Formula, Space group, measured, Theory, Remark, Result
LaRu₄P₁₂, Im-3, -, r2SCAN+rVV10, -, cohesive energy (Ec) 5.12 eV per atom
RbC₈, Fddd, "Debye temperature 361.9 K (calorimetric, low-temperature calorimetry)", B3LYP, -, Debye characteristic temperature 732 K
hexagonal ErSi₂, -, -, revPBE+D3, -, formation energy from the elements -0.6 eV per atom
CeIn₃, Pm-3m, -, SCAN, in its own antiferromagnetic order, magnetic moment 0.0 Bohr magnetons per atom
ceria (CeO2), Fm-3m, formation enthalpy -1088.7 kJ/mol (298 K), PBE, -, formation energy from the elements -3.4 eV per atom
α-AgGaO₂, R-3m, -, AM05, -, stiffness matrix element C33 427 GPa; stiffness matrix element C44 17.2 GPa; stiffness matrix element C66 76.5 GPa
Rb2TeI6, Fm-3m, -, r²SCAN, -, formation energy from the elements -0.9 eV per atom
Mo2N, I41/amd, "formation enthalpy -81.9 kJ/mol (at 298 K, by combustion calorimetry)", rev-vdW-DF2, -, formation energy from the elements -0.4 eV per atom
YAl2, Fd-3m, C11 171 GPa, r2SCAN+rVV10, -, shear modulus (isotropic average) 69.7 GPa; isotropic Young's modulus 165 GPa; aggregate Poisson's ratio 0.183; stiffness matrix element C11 192 GPa; stiffness matrix element C12 34.0 GPa; stiffness matrix element C13 34.0 GPa
orthorhombic I, Cmce, "a = 7.258, b = 4.783, c = 9.824 Å (293 K, selected crystallographic value, on the paper's own axes)", revTPSS, -, cell parameter a 8.100 Å; lattice parameter b 4.527 Å; c-axis lattice parameter 9.925 Å
Na₂WO₄, Fd-3m, "formation enthalpy -370.2 kcal/mol, or -2.293 eV/atom (298 K)", rev-vdW-DF2, -, formation energy from the elements -2.3 eV per atom
cubic CaZrO3, Pm-3m, -, HSE06, -, theoretical direct band gap 5.34 eV